Simulation summary

formula  symmetry  system  theory  calculated bandgap [eV]  expt.
Sc2InN3  C2/m  C2/m order with 44% unlike pairs  DFT (r2SCAN)  1.55  -
orthorhombic AuCuSn8  C222  -  SCAN  0.00  -
rhombohedral BaMgF4  R-3m  -  r²SCAN0  8.63  BaMgF4 (Cmc21): optical gap 9.5 eV (absorption onset from transmission and excitation spectra)
trigonal ZnSnN2  P3m1  -  DFT (LDA)  0.00  -